When CdGa4Sb4Te (R3m) is calculated with HSE06, the calculated VBM–CBM gap is 0.64 eV. Measurements on CdGa4Sb4Te (alloy, F-43m) find a band gap of 0.8 eV (300 K, handbook value).
When tetragonal Gd1 K1 Se4 (No. 125) is calculated with HSE06, the calculated VBM–CBM gap is 1.32 eV.
We ran r2SCAN on tetragonal As2 Ti1 Zr1 (No. 123) and found that its calculated VBM–CBM gap is 0.00 eV.
When orthorhombic Au2 Ba1 Ge1 Se4 (No. 23) is calculated with HSE06, the calculated VBM–CBM gap is 1.04 eV.
When tetragonal Be1 Cd1 P4 Si2 (No. 82) is calculated with G0W0 with spin-orbit coupling, the calculated VBM–CBM gap is 2.23 eV.
We ran DD-r²SCANH with spin-orbit coupling on cubic Cs1 N2 Nb1 (No. 227) and found that its calculated VBM–CBM gap is 2.89 eV.
We ran GW (G0W0@r²SCAN) on orthorhombic As1 Bi1 Ca2 O6 (No. 36) (start: r²SCAN) and found that its calculated VBM–CBM gap is 5.40 eV.
When Zn2Sn2AsP3 (C2) is calculated with HSE06, the calculated VBM–CBM gap is 1.46 eV.